First-principles data

r²SCAN+rVV10 run on ordered Ga0.5Al0.5As0.5P0.5 (R3m) finished: cell volume per atom = 21.4 Å³ per atom
DFT (r2SCAN) run on Ti15NbN8 (Imm2) finished: cell volume per atom = 12.4 Å³ per atom
DFT (r2SCAN) run on ZrTe2 (Fd-3m) finished: cell volume per atom = 32.5 Å³ per atom
DFT (r2SCAN) run on CrMn2B4 (Immm) finished: cell volume per atom = 8.1 Å³ per atom
DFT (r2SCAN) run on Ti3Pd4 (I4/mmm) finished: cell volume per atom = 15.6 Å³ per atom
DFT (r2SCAN) run on MgAgAs-type ScAuSn finished: cell volume per atom = 22.5 Å³ per atom [experiment: volume = 22.04 Å³/atom (diffraction)]
r²SCAN+rVV10 run on Y5Tl3 (P6_3/mcm) finished: cell volume per atom = 28.9 Å³ per atom
DFT (r2SCAN) run on ordered ZnSn0.5Ge0.5N2 (Pc) finished: cell volume per atom = 12.4 Å³ per atom
r²SCAN+rVV10 run on Sb3AsTe6 (R3m) finished: cell volume per atom = 31.6 Å³ per atom
r²SCAN+rVV10 run on molybdenite (MoS2) (P6_3/mmc) finished: cell volume per atom = 18.2 Å³ per atom [experiment: volume = 17.73 Å³/atom (diffraction)]
DFT (r2SCAN) run on SrLu2O4 (Cmcm) finished: cell volume per atom = 14.1 Å³ per atom
r²SCAN+rVV10 run on HgSn2As2 (C2/m), no spin finished: cell volume per atom = 26.4 Å³ per atom